Compound  Symmetry  System  observed  Method  Remark  Result
monoclinic Al₂BNP₂  #8  -  -  r²SCAN  -  directionally averaged hole effective mass (harmonic mean) 0.393 m_0
Mn8SeTe7  P3m1  -  -  PET-OMat-S (machine-learned potential)  not the ground state  enthalpy of formation -0.11 eV/atom
trigonal Sn₅PbTe₆  #162  -  -  LAK  -  average DOS within approximately ±0.4 eV of the Fermi level 0.156 states/eV per atom; mixing energy relative to PbTe and SnTe in the P63/mmc structure 1.856 meV/atom
K2CuBr  Cmcm  -  -  HSE  -  mean atomic volume 36.8 Å3/atom
tetragonal NaAuF₄  #140  -  -  r²SCAN+D3(BJ)  -  enthalpy of formation -1.92 eV/atom
tetragonal Ni₂Ag₂Zn  #139  -  -  WC  -  theoretical E_g 0.00 eV
trigonal HfSn₂S₄Se₂  #164  -  -  optB88-vdW  -  mean atomic volume 24.3 Å3/atom
epsilon-FeSi-type NiSi  -  -  NiSi (Pnma): volume = 12.10 Å³/atom (diffraction)  AM05  -  mean atomic volume 11.1 Å3/atom
orthorhombic Ta₅Ru  #65  under uniaxial strain of +4.5% in the [100] direction  -  HISS  -  theoretical E_g 0.00 eV
CaGeTeSe  P2/m  -  -  rev-vdW-DF2  -  mean atomic volume 27.8 Å3/atom
tetragonal IrPtAl₂  #123  -  -  r²SCAN  -  enthalpy of formation -1.00 eV/atom
LiScAlBiO6  R3  +3% uniaxial strain along [1-100]  -  r²SCAN+SOC  -  mean atomic volume 11.1 Å3/atom
Ta2NbSi2  P4/mbm  -  -  GGA-PBEsol  without LO-TO splitting  highest optical phonon frequency at Γ 472 cm-1
rhombohedral Al₇P₂As₃Sb₂  #160  -  -  PET-MAD-S 1.6 (machine-learned potential)  -  elastic modulus C44 33.87 GPa; Poisson's ratio (Hill) 0.260; empirical-model Hv 5.586 GPa; polycrystalline longitudinal elastic wave velocity v_l 5.660 km/s; transverse sound velocity v_t of the polycrystalline aggregate 3.225 km/s; Debye temperature Θ_D from the average sound velocity 370.1 K
tetragonal TiSnO₄  #141  -  -  BEEF-vdW  without LO-TO splitting  highest optical phonon frequency at Γ 846 cm-1
tetragonal Ta₂MoSi  #131  -  -  GGA-PBEsol  without LO-TO splitting  highest optical phonon frequency at Γ 305 cm-1
rhombohedral ZnCrF₆  #148  -  -  vdW-DF-C09  -  largest local magnetic moment (spin contribution) 1.841 μB
orthorhombic CuAg₂SbTe₄  #65  -  -  GGA-PBEsol  -  transverse sound velocity v_t of the polycrystalline aggregate 1.802 km/s; Debye temperature Θ_D from the average sound velocity 208.9 K
tetragonal Li₂RaGeSe₄  #121  -  -  GGA-PBEsol  -  Debye temperature Θ_D from the average sound velocity 206.2 K
rhombohedral Mg₃MnSe₂Te₂  #160  -  -  r²SCAN  not the ground state  wavenumber of the lowest-lying optical phonon at the Brillouin zone centre (negative if imaginary) 30.67 cm-1
tetragonal Ba₄H₄At₃Cl  #107  -  -  GGA-PBEsol  -  polycrystalline longitudinal elastic wave velocity v_l 2.651 km/s; transverse sound velocity v_t of the polycrystalline aggregate 1.500 km/s; Debye temperature Θ_D from the average sound velocity 163.4 K
Rh3Mg2In  P4/mmm  -  -  r²SCAN+D3(BJ)  -  enthalpy of formation -0.55 eV/atom
orthorhombic TiPd martensite  -  -  -  GGA-PBEsol  -  wavenumber of the lowest-lying optical phonon at the Brillouin zone centre (negative if imaginary) 79.47 cm-1
tetragonal In₅GaSb₆  #115  -  -  PET-MAD-S 1.6 (machine-learned potential)  -  compression modulus 44 GPa